Computed values

We ran GGA-PBEsol on the (100) surface of In3P2Sb in I-4m2 (4.3 Å film) and found that its computed smallest direct gap is 1.031 eV.
We ran PBE+D3(BJ) on a 2D sheet of Y2Se3 in R-3m (2 layers) and found that its computed smallest direct gap is 2.358 eV.
When ordered Sr0.5Ca0.5O in P-6m2 is calculated with GGA-PBEsol, the computed smallest direct gap is 3.291 eV.
We ran PW91 on the (010) surface of SnGe2SeTe2 in Cm (6.3 Å film) and found that its computed smallest direct gap is 0.716 eV.
When MgHg2S2Se in P3m1 is calculated with HSE06@PBE, the computed smallest direct gap is 0.967 eV.
Measurements on InTe (P63/mmc) find a band gap of 2.1 eV (film, 1 layer, scanning tunnelling spectroscopy). When a sheet of InTe in P63/mmc (2 layers) is calculated with HSE, the computed smallest direct gap is 1.730 eV.
When the (11-20) surface of ordered Cd0.5Zn0.5S in R3m (4.0 Å film) is calculated with HSE06@PBE, the computed smallest direct gap is 3.399 eV.
When the (11-20) surface of Li2CdZnP2 in R3m (6.3 Å film) is calculated with PBE0@PBE, the computed smallest direct gap is 2.303 eV.
We ran HSE06@PBE on Lu2In3N5 in Immm and found that its computed smallest direct gap is 1.208 eV.
When the (11-20) surface of CaFI in P63/mmc (8.3 Å film) is calculated with GGA-PBE, the computed smallest direct gap is 3.609 eV.
We ran GLLB-SC on the (010) surface of YScO3 in P21/m (7.5 Å film) and found that its computed smallest direct gap is 7.269 eV.
Measurements on bulk HfSe2 (1T, P-3m1) find a smallest direct gap of 2.02 eV (reflectivity). When a 2D sheet of HfSe2 in P63/mmc (4 layers) is calculated with LDA (VWN) (remark: doubtful: the gap is so narrow that the bands may be crossed or inverted), the computed smallest direct gap is 0.785 eV.
When a (010) surface slab of GaAl2As3 (about 12 Å thick ({110} on the underlying cubic axes), with Sb for the outermost As) is calculated with HSE06@PBE, the computed smallest direct gap is 1.555 eV.
When the (11-20) surface of In2NP in P3m1 (9.5 Å film) is calculated with WC, the computed smallest direct gap is 0.407 eV.
We ran PBE+D3 on the (100) surface of ordered ZnSe0.2Te0.8 in Imm2 (4.2 Å film) and found that its computed smallest direct gap is 2.863 eV.
We ran GGA-PBEsol on BaAg2SnS4 in I222 and found that its computed smallest direct gap is 0.676 eV.